DFT results

CuGeF6 in P-1 was studied in r2SCAN+U (remark: the magnetic order is undecided), where its highest magnetic moment on any atom equals 0.84 μ_B, its μ_0M_s equals 0.00 T and its ferromagnetic stabilization energy relative to the lowest competing magnetic order equals 0.0 meV per magnetic atom.
Within DFT-r2SCAN, cubic spinel ZnIn2O4 is found to have a formation energy from the elements of -1.76 eV/atom.
Within HSE06 with spin-orbit coupling, YBO3 in R32 is found to have a HSE06 direct–fundamental gap difference including SOC of 0.48 eV and a SOC-induced band gap narrowing (HSE06) of 0.01 eV.
Within r2SCAN+rVV10, a HfTa2Sb(212) slab in P42/mmc is found to have a specific surface energy of 1.94 J/m².
Zr5Al3 in I4/mcm was studied in DFT-r2SCAN, where its mass density equals 5.38 g/cm^3, its ΔE vs. competing phases equals 23 meV per atom, its atomization energy per atom equals 5.33 eV/atom and its electronic DOS g(EF) equals 0.64 per eV per atom. Experimentally, Zr5Al3 (phase not stated) has a density of 5.392 g/cm³ (X-ray density).
Within r2SCAN+D4, Sb4O5F2 in P21/c is found to have a computed VBM–CBM gap of 3.29 eV.
Within DFT-PBEsol, Mg2Ga in Pnma (compare: elements) is found to have a PBEsol equilibrium volume of 19.70 Å³/atom and a PBEsol formation energy of -0.132 eV/atom. As measured, Mg2Ga (P-62c) has a volume of 20.15 Å³/atom (diffraction) and a formation enthalpy of -0.12126 eV/atom (referred to solid Mg and solid Ga).
Mg4CdS5 in Cmc21 was studied in r2SCAN, quasi-harmonic to first order, where its mean linear thermal expansion coefficient at 300 K from r2SCAN equals 5.3 ppm/°C, its average linear thermal expansion coefficient from 300 to 1000 K calculated with r2SCAN equals 6.3 ppm/°C, its r2SCAN-calculated mean Grüneisen constant at 300 K equals 0.59 and its αV BT (300 K, r²SCAN) equals 0.93 MPa/K.